{"compound": "Rh1 Ta1 Ti2", "space_group": "No. 40", "method": "DFT-PBEsol", "density of states within about 0.2 eV of the Fermi energy [states/eV per atom]": 1.078}
{"compound": "Au1 Sr4 Zn3", "space_group": "No. 25", "system": "-2% equibiaxial strain in (001)", "method": "hybrid DFT (HSE06)", "density of states within about 0.2 eV of the Fermi energy [states/eV per atom]": 0.672, "average of the two in-plane principal stresses (tension taken as positive) [GPa]": -0.846}
{"compound": "Cu2 Ge1 Te3", "space_group": "No. 8", "system": "Imm2 atomic arrangement", "method": "DFT-PBEsol", "volume [A^3/atom]": 26.3}
{"compound": "Cu1 In1 Se3 Sn1 Te1", "space_group": "No. 1", "system": "+2.4% axial strain in the [010] direction", "method": "DFT-PBEsol", "volume [A^3/atom]": 27.3}
{"compound": "C₂₂H₁₈O₂", "space_group": "No. 2", "method": "HSE06+D3(BJ)", "remark": "doubtful", "m_h* (harmonic average over directions) [m_0]": 3.814}
{"compound": "ordered Mg₀.₅Cd₀.₅Te", "space_group": "No. 115", "method": "hybrid DFT (HSE06)", "bulk elastic modulus [GPa]": 38}
{"compound": "Ag4 Pd2 Ti1", "space_group": "No. 12", "system": "20 GPa", "method": "DFT (r2SCAN)", "longest Ti bond length in the first coordination shell [Å]": 2.813, "(V − V_0)/V_0 [%]": -10.79}
{"compound": "O11 Sb4 Ta2", "space_group": "No. 2", "method": "HSE12s", "calculated min. direct gap [eV]": 3.819}
{"compound": "La3 Si2 Zn4", "space_group": "No. 189", "method": "DFT-PBEsol", "ΔH_f [eV/atom]": -0.48}
{"compound": "ordered Cd₀.₂₅Zn₀.₇₅O", "space_group": "No. 115", "system": "-2.25% equibiaxial strain in (001)", "method": "hybrid DFT (HSE06)", "calculated E_g [eV]": 1.77, "experiment": "Cd0.25Zn0.75O (alloy, P63mc): band gap = 2.46 eV (film, near-band-edge luminescence)"}
{"compound": "Ta3Cr2Mo4", "space_group": "P-3m1", "system": "+0.75% uniaxial strain along [1-100]", "method": "DFT-PBEsol", "volume [A^3/atom]": 15.2}
{"compound": "As1 Ba2 Bi2 Ca2 Hg2 P1", "space_group": "No. 8", "method": "DFT (r2SCAN)", "remark": "doubtful: the result may have an error that comes from the set-up or the analysis", "average first-shell bond length around the Hg site [Å]": 2.943}
{"compound": "Cr1 Ir5", "space_group": "No. 65", "system": "120° spin spiral", "method": "DFT-PBEsol", "maximum atom-resolved spin moment [μB]": 0.288, "magnetic energy difference ΔE vs. the FM-start calculation [meV per Cr atom]": 52.71}
{"compound": "As4 Cd2 In1 V1", "space_group": "No. 82", "system": "+0.75% equibiaxial strain in (001)", "method": "DFT (r2SCAN)", "volume [A^3/atom]": 26.4}
{"compound": "As1 Ga1 In5 P5", "space_group": "No. 156", "method": "LAK", "calculated E_g [eV]": 0.71}
{"compound": "Ti8Cr", "space_group": "I4/mmm", "method": "DFT (r2SCAN)", "ΔH_f [eV/atom]": 0.14}
{"compound": "As4 Ga3 In4 P3", "space_group": "No. 160", "system": "1.5 GPa", "method": "DFT (r2SCAN)", "volume [A^3/atom]": 24.3}
{"compound": "CuCr2S4", "space_group": "Fd-3m", "system": "started as Fd-3m", "method": "SCAN", "remark": "doubtful: differences from other cells or methods may come from unequal k-meshes, smearings or other settings", "spin polarization near E_F [%]": 62.84}
{"compound": "Mg1 O3 V1", "space_group": "No. 63", "system": "+1.6% equibiaxial strain in (100)", "method": "MACE-MPA-0 (machine-learned potential)", "volume [A^3/atom]": 15.0, "experiment": "unstrained Mg1 O3 V1 (Cmmm): volume = 13.88 Å³/atom (diffraction)"}
{"compound": "TiNb4Mo", "space_group": "F-43m", "method": "PET-OMat-S (machine-learned potential)", "volume [A^3/atom]": 18.6}
{"compound": "N6 Ti1 W5", "space_group": "No. 156", "method": "DFT (r2SCAN)", "remark": "doubtful: two programs disagree under PBEsol", "ΔH_f [eV/atom]": -0.36}
{"compound": "Al1 Bi1 Hf1 Pt2 Zr1", "space_group": "No. 82", "system": "-1% axial strain in the [001] direction", "method": "DFT-PBEsol", "m_h* (harmonic average over directions) [m_0]": 0.851, "E_strained − E_unstrained [meV per atom]": 0.962, "axial stress under uniaxial loading (tensile positive) [GPa]": -1.462}
{"compound": "Co2 Sn3", "space_group": "No. 194", "method": "DFT-PBEsol", "volume [A^3/atom]": 18.0}
{"compound": "Mg4 O5 Sn1", "space_group": "No. 139", "method": "MACE-MPA-0 (machine-learned potential)", "lowest zone-center optical phonon frequency (negative if imaginary) [cm^-1]": -346.4}
{"compound": "Al1 Au10 In1 Mn2", "space_group": "No. 139", "system": "ferromagnetic order", "method": "DFT-PBEsol", "volume [A^3/atom]": 18.1}
{"compound": "CaSc2O4", "space_group": "Fd-3m", "method": "TPSS", "remark": "doubtful: it includes the strain energy of another functional's geometry", "ΔH_f [eV/atom]": -3.46}
{"compound": "B3 V1", "space_group": "No. 166", "system": "+0.8% axial strain in the [11̄00] direction", "method": "DFT-PBEsol", "volume [A^3/atom]": 7.7}
{"compound": "Ag5 Zn3", "space_group": "No. 10", "method": "DFT (r2SCAN)", "average first-shell bond length around the Zn site [Å]": 2.772}
{"compound": "Hf2 S5 Se1 V1", "space_group": "No. 8", "method": "DFT (LDA)", "magnetization M [μB per atom]": 0.11}
{"compound": "Hf1 S7 Sn3 Te1", "space_group": "No. 156", "method": "r2SCAN+rVV10", "density of states within about 0.4 eV of the Fermi energy [states/eV per atom]": 0.153}
{"compound": "Cu3 Ta1", "space_group": "No. 187", "method": "PET-OMat-S (machine-learned potential)", "polycrystalline shear modulus in the Voigt-Reuss-Hill approximation [GPa]": 22.10, "Young's modulus (Voigt–Reuss–Hill average) [GPa]": 62.83, "elastic constant C11 [GPa]": 149.1, "elastic constant C12 [GPa]": 138.1, "elastic constant C13 [GPa]": 98.95, "elastic constant C33 [GPa]": 237.8}
{"compound": "Li1 Na2 P1 Se4", "space_group": "No. 82", "method": "PET-OMat-S (machine-learned potential)", "polycrystalline shear modulus in the Voigt-Reuss-Hill approximation [GPa]": 7.93, "Young's modulus (Voigt–Reuss–Hill average) [GPa]": 21.30, "elastic constant C11 [GPa]": 42.50, "elastic constant C12 [GPa]": 14.08, "elastic constant C13 [GPa]": 18.54, "elastic constant C33 [GPa]": 23.20}